Simulation summary

Ca2Au5Al2 (space group P4/mmm), +0.5% biaxial strain in the (100) plane by MS2 -> calculated band gap 0.00 eV
AgZn2ScSe4 (space group Pm) by DFT (PBEsol) -> calculated band gap 0.91 eV
La2Bi2In2O (space group I4/mmm) by optB86b-vdW -> calculated band gap 0.00 eV
B2SbAs (space group Cm), +3% uniaxial strain along [100], other dimensions held by HSE12s -> calculated band gap 1.09 eV
K2BaCd2Te4 (space group C2/m) by hybrid DFT (HSE06) -> calculated band gap 2.14 eV
MnRu3Al2 (space group P4/mmm) by DFT (r2SCAN) (remark: not the ground state) -> calculated band gap 0.00 eV
MnCuS2 (space group R-3m), on the lattice of MnPdS2 by DFT (PBEsol) -> calculated band gap 0.00 eV
Nb6MgPd3 (space group Amm2) by DFT (PBEsol) -> calculated band gap 0.00 eV
NbMoC2 (space group P-62m) by hybrid DFT (HSE06) -> calculated band gap 0.00 eV
Cs4CdSc2Cl12 (space group R-3m) by B3LYP -> calculated band gap 5.31 eV
HgPb4SSe4 (space group I4/m) by hybrid DFT (HSE06) -> calculated band gap 0.58 eV
Sc2CrAg (space group P4/mmm) by PBEsol+DMFT -> calculated band gap 0.00 eV
CuCr5Se8 (space group F-43m), -1.2% biaxial strain in the (001) plane by hybrid DFT (HSE06) -> calculated band gap 0.00 eV
tungsten(IV) sulfide (space group P-6m2), +0.75% biaxial strain in the (0001) plane by LC-ωPBE -> calculated band gap 5.60 eV; vs lab value: WS2 (P-6m2): optical gap 2.01 eV (film, 1 layer, A exciton absorption peak)
diamond cubic elemental tin by hybrid DFT (HSE06) -> calculated band gap 0.00 eV; vs lab value: band gap 0.0 eV (α, 300 K)
C2F6Se (space group P21/m) by rev-vdW-DF2 -> calculated band gap 2.67 eV